Computed values

formula, space group, case, experimental value, theory, remark, result
Rb₃TcO₄, #121, "+2% [100] uniaxial strain, lateral dimensions fixed", -, WC, -, calculated minimum direct band gap 0.998 eV
Be3CdS4, P-43m, -, -, DD-r2SCANH, -, calculated minimum direct band gap 4.648 eV
Ga₂Si₂S₇, #12, -, -, evGW0@r2SCAN, -, calculated minimum direct band gap 2.774 eV
C₂N₂, #61, -1% isotropic strain within the (001) plane, -, evGW@r2SCAN, -, calculated minimum direct band gap 9.885 eV
K₂AuGaF₆, #12, -, -, HSE06, -, calculated minimum direct band gap 4.964 eV
LuBiO4, P21/c, -1% uniaxial strain along [001], -, PBE0, -, calculated minimum direct band gap 3.188 eV
zinc-blende AlAs, -, -, "smallest direct gap 3.02 eV (zincblende, 300 K, earlier measurement quoted from literature)", AM05, -, calculated minimum direct band gap 1.956 eV
BaSrZr₂O₆, #44, [100] axis strained uniaxially by -2%, -, PBE0@PBE, -, calculated minimum direct band gap 6.138 eV
MgZn3S2Se2, Pmm2, on the lattice of CdZn3S2Se2, -, r2SCAN, -, calculated minimum direct band gap 2.268 eV
ZnInAsSe, #160, +4.5% isotropic strain within the (0001) plane, -, HSEsol, -, calculated minimum direct band gap 0.706 eV; median of the optical transition energies 4.172 eV
NaGaGeSe₄, #82, using the AgGaGeSe₄ cell parameters, -, r2SCANh, -, calculated minimum direct band gap 3.015 eV
C₅H₁₀N₂O₆, #4, 2 GPa, -, HSE06+D3(BJ), -, calculated minimum direct band gap 6.537 eV
RbKOsO₂F₄, #8, 4 GPa, -, LDA, -, calculated minimum direct band gap 1.177 eV
Cu4ZnCdSi2S4Se4, P1, -1% uniaxial strain along [010], -, HSE06, -, calculated minimum direct band gap 1.947 eV
CrO2, R3m, -, -, TASK, doubtful: the gap is so narrow that the bands may be crossed or inverted, calculated minimum direct band gap 1.482 eV
Sn₂Zr₂S₇Se, #156, -, -, PBEsol, -, calculated minimum direct band gap 1.001 eV